MoPtNi2 (Pmm2); GAM; average volume per atom: 13 Å³ per atom
InAl₃Ga₂N₆ (No. 8), (001) biaxial strain, ε = -3%; DFT-PBEsol; average volume per atom: 11 Å³ per atom
Na2CuRhCl6 (R3); DFT-PBEsol; average volume per atom: 22 Å³ per atom
Li₂LuO₆Br (No. 148), P = 8 GPa; DFT (r2SCAN); average volume per atom: 10 Å³ per atom
YCuTl₅ (No. 123); hybrid DFT (HSE06); average volume per atom: 25 Å³ per atom
4H-ZnS (No. 186), under uniaxial strain of +0.5% in the [0001] direction; DFT-PBEsol; average volume per atom: 19 Å³ per atom; vs expt.: unstrained ZnS (4-layer polytype, P63mc): volume 19.81 Å³/atom (diffraction)
IrNi₃ (No. 221); DFT (r2SCAN); average volume per atom: 11 Å³ per atom
TaNbCo₃Cu (No. 160); SevenNet-l3i5 (machine-learned potential); average volume per atom: 13 Å³ per atom
MgCd₂S₂Te (No. 156); mBEEF; average volume per atom: 28 Å³ per atom
WHf₂O₆ (No. 5); hybrid DFT (HSE06); average volume per atom: 23 Å³ per atom
CsHgInCl6 (P312); DFT (LDA); average volume per atom: 32 Å³ per atom
zinc-blende CdTe (No. 216), (111) biaxial strain, ε = -2%; CHGNet 0.3.0+D3(BJ) (machine-learned potential); average volume per atom: 34 Å³ per atom; vs expt.: unstrained CdTe (F-43m): volume 34.01 Å³/atom (diffraction)
AlLa₂ (No. 15); DFT-PBEsol; average volume per atom: 28 Å³ per atom
Sc₂HfN₃ (No. 71); hybrid DFT (HSE06); average volume per atom: 11 Å³ per atom
V5Zn (Cmmm); hybrid DFT (HSE06); average volume per atom: 13 Å³ per atom
Ti₂RhSi₂ (No. 127); optB88-vdW; average volume per atom: 15 Å³ per atom
bcc Ti; PET-MAD-S 1.6 (machine-learned potential); average volume per atom: 17 Å³ per atom; vs expt.: volume 17.68 Å³/atom (298 K, diffraction)
RhSc₂AlS₆ (No. 148); DFT (r2SCAN); average volume per atom: 19 Å³ per atom
MoIr2Al (P4/mmm); SCAN+rVV10; average volume per atom: 14 Å³ per atom
ordered SrS₀.₅Te₀.₅ (No. 123); hybrid DFT (HSE06); average volume per atom: 33 Å³ per atom
Ag2CuAsS4 (I-42m); MACE-MPA-0 (machine-learned potential); average volume per atom: 22 Å³ per atom
ScNb₂B₄ (No. 71); PET-OMAD-S (machine-learned potential); average volume per atom: 11 Å³ per atom
ScAl₂F₉ (No. 164); DFT-PBEsol; average volume per atom: 13 Å³ per atom
Nb3Sb (Pm-3n); DFT (LDA); average volume per atom: 17 Å³ per atom; vs expt.: volume 18.24 Å³/atom (diffraction)
CaGa₂SiPN₃ (No. 8); OFR2; average volume per atom: 14 Å³ per atom
SrNiCuSi (No. 186); DFT (r2SCAN); average volume per atom: 19 Å³ per atom
CaCdZnTe₂Se (No. 5); DFT (r2SCAN); average volume per atom: 33 Å³ per atom
Cd2SnGeP4 (I-4); DFT (LDA); average volume per atom: 23 Å³ per atom
Sr₃InO (No. 221), (001) biaxial strain, ε = +1%; DFT (r2SCAN); average volume per atom: 28 Å³ per atom
Nb₂GeC MAX phase; HSE03; average volume per atom: 14 Å³ per atom
Ca₂ThS₄ (No. 65), under uniaxial strain of -1.5% in the [001] direction; DFT (r2SCAN); average volume per atom: 27 Å³ per atom
MgZn3W4O16 (P2); PET-OMAD-S+D3(BJ) (machine-learned potential); average volume per atom: 11 Å³ per atom